Calculated properties

| compound | symmetry | system | theory | remark | volume per atom [Å^3/atom] | measured |
|---|---|---|---|---|---|---|
| V₄AuSnC₂ | P6̄m2 | - | r²SCAN | - | 12.9 | - |
| MgCdZn₂O₄ | R3m | - | r2SCAN+D3(BJ) | - | 12.7 | - |
| Pb₂Sb₂O₄BrCl | Amm2 | -0.8% [001] uniaxial strain | CHGNet 0.3.0 (machine-learned potential) | doubtful: it relaxed to a cell whose proportions differ from the given one's by over 8% | 21.0 | - |
| D03 Fe3Ga | Fm-3m | at 2 GPa | HISS | - | 12.6 | Fe3Ga (Pm-3m) at ambient pressure: volume 12.67 Å³/atom (diffraction) |
| NbCu₂ | I4/mmm | - | HSE | - | 14.0 | - |
| CuIn2AsSe2 | I-4m2 | +1.5% biaxial strain in the (001) plane | PBEsol+SOC | - | 25.7 | - |
| Pt3Pd6TlCd2 | C2/m | - | r²SCAN | - | 16.2 | - |
| Ba2RuZnO6 | Fm-3m | -1% uniaxial strain along [111] | CHGNet 0.3.0 (machine-learned potential) | not the ground state | 13.6 | - |